Simulation summary

* Pb2FeTaO6 in P4/mmm: SevenNet-0 (machine-learned potential) (remark: not the ground state) volume 13 Å³ per atom
* rhombohedral ordered AlTe₀.₅Se₀.₅ in No. 160: PBE+D3(BJ) (remark: without LO-TO splitting) highest zone-center phonon 447 cm⁻¹
* SiGe in Pmm2: optB88-vdW shear modulus (Hill average) 56.00 GPa, Young's modulus (Hill average) 133.3 GPa
* cubic Mn₄Ni₃O₁₂Tl in No. 204: PBE+U magnetic moment 0.9 μB per atom
* tetragonal ZnSnAs₂ (zinc tin arsenide) in No. 115: GGA-PBE volume 26 Å³ per atom; vs expt.: ZnSnAs2 (I-42d): volume 25.04 Å³/atom (diffraction)
* orthorhombic Cd₂O₃Zn in No. 71: MACE-MPA-0 (machine-learned potential) volume 12 Å³ per atom
* rhombohedral ordered PbSe₀.₅Te₀.₅ in No. 166, +0.5% biaxial strain in the (0001) plane: PBEsol0 computed band gap 1.5 eV; vs expt.: unstrained PbSe0.5Te0.5 (alloy, Fm-3m): band gap 0.3 eV (300 K, optical gap)
* rhombohedral ordered In₀.₂₅Ga₀.₂₅Al₀.₅Sb in No. 160: GGA-PBEsol (remark: doubtful: the gap is so narrow that the bands may be crossed or inverted) computed band gap 0.1 eV
* cubic CuNiPdSn in No. 216, at 2.5 GPa: GGA-PBE volume 15 Å³ per atom
* cubic CsI₆RbTe in No. 216: GGA-PBEsol density 4.753 g/cm³, mean distance to the nearest neighbour 3.187 Å, lattice constant a 11.57 Å, mean distance from the Te site to its 6 nearest neighbours 2.929 Å
* tetragonal Al₂NiRu in No. 123: r²SCAN density of states at the Fermi level 0.334 states/eV per atom, mean Fermi velocity 5.489 10⁵ m/s
* RuIn2 in Fddd: r²SCAN formation energy 0.0 eV per atom
* tetragonal Hf₂NbO₈Ti in No. 111, -0.75% biaxial strain in the (001) plane: GGA-PBEsol (remark: doubtful: the run may have ended in a false, metastable or unconverged electronic or spin state) density of states within about 0.4 eV of the Fermi level 0.371 states/eV per atom, largest spin moment on one atom 0.000 μB, energy relative to the unstrained cell 1.814 meV/atom, mean in-plane stress, positive in tension -3.091 GPa
* tetragonal ordered HfSn₀.₅Si₀.₅O₄ in No. 119: GGA-PBEsol (remark: without LO-TO splitting) highest zone-center phonon 943 cm⁻¹
* rocksalt vanadium carbide, -0.8% biaxial strain in the (001) plane: PET-MAD-S 1.6 (machine-learned potential) (remark: without LO-TO splitting) highest zone-center phonon 538 cm⁻¹
* hexagonal Pt₅Y in No. 191, on the lattice of YRh5: GGA-PBEsol mean distance to the nearest neighbour 2.650 Å, mean distance from the Pt site to its first shell of neighbours 2.592 Å
* Ba2TiSnO6 in Fm-3m, at 6 GPa: PET-OMAD-S+D3(BJ) (machine-learned potential) volume 13 Å³ per atom
* tetragonal CoMnO₂ in No. 141: PW91 magnetic moment 1.7 μB per atom
* B2 AgMg in No. 221: GGA-PBE bulk modulus 64 GPa; vs expt.: bulk modulus 66.2 GPa (beta', single crystal, 250 K, from single-crystal elastic constants)
* monoclinic CHf₄N₅Zr₂ in No. 8: MACE-MPA-0 (machine-learned potential) bulk modulus 268 GPa
* orthorhombic As₃Ga₃In₂N₂ in No. 44, -0.5% uniaxial strain along [100]: GGA-PBE longest distance from As to its first shell of neighbours 2.603 Å, mean transverse strain 0.141 %
* monoclinic ordered Mg₀.₅Zn₀.₅Cl₂ in No. 10: PBE+D3(BJ) bulk modulus 24 GPa
* ScAlP2 in P3m1: GGA-PBEsol (remark: without LO-TO splitting) highest zone-center phonon 387 cm⁻¹
* trigonal ordered In₀.₅Ga₀.₅S in No. 164: PET-OMAD-S+D3(BJ) (machine-learned potential) elastic constant C44 12.67 GPa, Poisson's ratio (Hill average) 0.273
* tetragonal NbO₈Si₂Y in No. 119: r²SCAN computed smallest direct gap 3.057 eV
* trigonal LaGdO₃ (lanthanum gadolinium oxide) in No. 156: HSE magnetic moment 1.4 μB per atom
* tetragonal CrTaO₄ (chromium tantalate) in No. 109: LDA+U largest spin moment on one atom 2.809 μB
* rhombohedral ordered InSe₀.₅S₀.₅ in No. 160: PET-MAD-S 1.6+D3(BJ) (machine-learned potential) (remark: without LO-TO splitting) highest zone-center phonon 276 cm⁻¹
* triclinic GeN₄O₂Si₂Ti in No. 1, +2% uniaxial strain along [010]: GGA-PBEsol computed smallest direct gap 2.697 eV
* LiBiO3 in R-3: r²SCAN electron effective mass 0.39 electron masses
* ilmenite magnesium metastannate: r2SCAN+D3(BJ) elastic constant C33 251.1 GPa, elastic constant C44 79.71 GPa, Poisson's ratio (Hill average) 0.275, longitudinal speed of sound in a polycrystal 7.020 km/s, transverse speed of sound in a polycrystal 3.910 km/s, elastic Debye temperature 579.8 K
* trigonal ClLiNiO₆ in No. 149: SevenNet-l3i5 (machine-learned potential) lowest optical phonon at the zone centre (negative if imaginary) -311.2 cm⁻¹